First-principles data

formula	space group	experiment	theory	result
Pb$_{2}$Te$_{5}$	P1	-	r²SCAN+rVV10	magnetic moment 0.00 μB per atom
MnP-type MoAs	Pnma	-	PBEsol	shear modulus of elasticity 91 GPa; modulus of elasticity in tension 236 GPa
Rb$_{2}$AgNbS$_{4}$	Fddd	-	DD-RSH-CAM with spin-orbit coupling	computed DD-RSH-CAM E$_{g}$(min. direct) − E$_{g}$(fundamental) 0.01 eV
Fe$_{8}$O$_{9}$	P$\bar{1}$	-	r²SCAN+U	bulk modulus K 157 GPa
kesterite-type Cu$_{2}$ZnSnS$_{4}$	-	-	HSE06	magnetic moment 0.00 μB per atom
(10$\bar{1}$7) Ti$_{5}$N$_{4}$ surface	R$\bar{3}$m	-	r2SCAN	electron work function 3.09 eV
(21$\bar{3}$0) Hf$_{2}$Mn$_{3}$Ge surface	P6$_{3}$/mmc	-	r2SCAN	E$_{surf}$ 1.94 J/m²
InS	P63/mmc	InS (Pnnm): volume 23.29 Å³/atom (diffraction)	HSE06+D3	volume 25.4 A^3/atom